First-principles data

TiGeSiO$_6$ (P1)
functional: DFT-HSE06
volume: 15.3 Å³/atom

Ca5Rh9Si4 (R-3m)
functional: DFT-r2SCAN
magnetic moment: 0.00 μB/atom

RuGaO$_4$ (P2/c)
functional: DFT-r2SCAN
largest atomic moment: 1.41 μB
magnetisation: 0.00 T
lead of parallel spins over the best other order: -58 meV per magnetic atom

MnO2 (I4/m), transition: Néel
functional: r2SCAN+U fit to orders, mean field
mean-field Néel temperature by the fit to orders: 158 K

Ni$_2$Te (P$\bar{3}$m1), compare: mixture
functional: BEEF-vdW
formation energy in BEEF-vdW: -0.128 eV per atom
spread of the formation energy over BEEF-vdW's ensemble: 0.073 eV per atom
spread of the energy above the mixture of its competing phases: 33 meV per atom
share of the ensemble in which it lies below the mixture of its competing phases: 59 %

2D layered perovskite Cs$_3$Sb$_2$I$_9$
functional: r2SCAN+rVV10
calculated band gap: 1.52 eV
measured: band gap 2.05 eV (layered perovskite)

GaNi$_6$V (P4/mmm)
functional: DFT-r2SCAN
formation energy: -0.28 eV/atom

Th(SO4)2 (I-4m2)
functional: r2SCAN+rVV10
calculated least direct gap: 5.57 eV

CsHg3SbO6 (R-3)
functional: DFT-HSE06
calculated band gap: 3.37 eV

Yb$_4$Ge$_2$O (I4/mmm)
functional: DFT-r2SCAN
volume: 22.3 Å³/atom

CoZrGe (P4/nmm)
functional: DFT-r2SCAN
shear modulus: 70 GPa
Young's modulus: 177 GPa

Rh$_2$Rb$_9$O$_9$ (C2/m)
functional: DFT-r2SCAN
volume: 21.1 Å³/atom

Cs$_2$Sb$_3$ (Fmmm)
functional: HSEsol
formation energy: -0.42 eV/atom

IrCd$_2$K$_3$O$_6$ (C2/m)
functional: DFT-r2SCAN
formation energy: -1.33 eV/atom

AlLiO$_2$ (P6$_3$mc)
functional: DFT-PBE
formation energy: -2.66 eV/atom
measured: AlLiO2 (γ, P41212): formation enthalpy -1188.7 kJ/mol, or -3.0799 eV/atom (298.15 K, solution calorimetry)

SnLi$_2$Rb$_2$O$_4$ (P$\bar{1}$)
functional: G0W0 with the Bethe-Salpeter equation (from r2SCAN)
calculated optical gap by G0W0 and the Bethe-Salpeter equation: 4.29 eV
energy of the lowest direct exciton by G0W0 and the Bethe-Salpeter equation: 4.30 eV
calculated binding energy of the exciton that the optical gap counts: 1.00 eV

CdReF6 (P4/m)
functional: DFT-r2SCAN
volume: 17.3 Å³/atom

layered VLiO$_2$
functional: r2SCAN+U
density: 4.17 g/cm³
energy above competing phases: -46 meV/atom
measured: density 4.4 g/cm³

Al$_2$Ni$_2$Er$_3$Si$_2$ (Amm2), wavelength: 633, thickness: 10
functional: PBEsol, from the optical spectrum
plasma energy of the free electrons: 2.96 eV

SrBa$_2$Sb$_2$ (Pnma)
functional: DFT-HSE06
calculated band gap: 1.23 eV

PbPd$_2$La$_5$ (I4/mcm)
functional: DFT-r2SCAN
density: 7.64 g/cm³
energy above competing phases: 20 meV/atom
cohesive energy: 4.50 eV/atom

RhAgCs$_2$Cl$_6$ (P4/mmm)
functional: DFT-HSE06
calculated band gap: 0.00 eV

AuLu$_2$NaTe$_4$ (R3m)
functional: DFT-r2SCAN
formation energy: -1.18 eV/atom

inverse spinel Fe$_2$CuO$_4$ (Imma)
functional: DFT-HSE06
formation energy: -1.43 eV/atom
measured: Fe2CuO4 (phase not stated): formation enthalpy -230.69 kcal/mol (single crystal, 298 K)

ClO$_2$F (P2$_1$2$_1$2$_1$)
functional: r2SCAN+D4
formation energy: -0.30 eV/atom

ZnBa$_2$O$_2$I$_2$ (C2/m)
functional: DFT-r2SCAN
calculated least direct gap: 4.24 eV

TiLi$_2$N$_2$ (P$\bar{3}$m1)
functional: DFT-r2SCAN
magnetic moment: 0.00 μB/atom

Fe$_2$OBr$_4$ (C2/m)
functional: r2SCAN+U+rVV10
volume: 24.6 Å³/atom

fcc ScH$_2$
functional: DFT-PBEsol
volume: 8.8 Å³/atom
measured: volume 9.12 Å³/atom (diffraction)

PbB$_2$O$_3$F$_2$ (P6$_3$cm)
functional: r2SCAN+rVV10
volume: 10.2 Å³/atom

Mn$_3$PN$_4$ (I$\bar{4}$2m)
functional: DFT-r2SCAN
remark: the magnetic order is undecided
largest atomic moment: 3.52 μB
magnetisation: 0.00 T
size of the spin polarisation at Fermi level: 0.0 %
lead of parallel spins over the best other order: -345.3 meV per magnetic atom

Ru$_5$Li$_3$Si$_2$ (I4/mmm)
functional: DFT-r2SCAN
magnetic moment: 0.26 μB/atom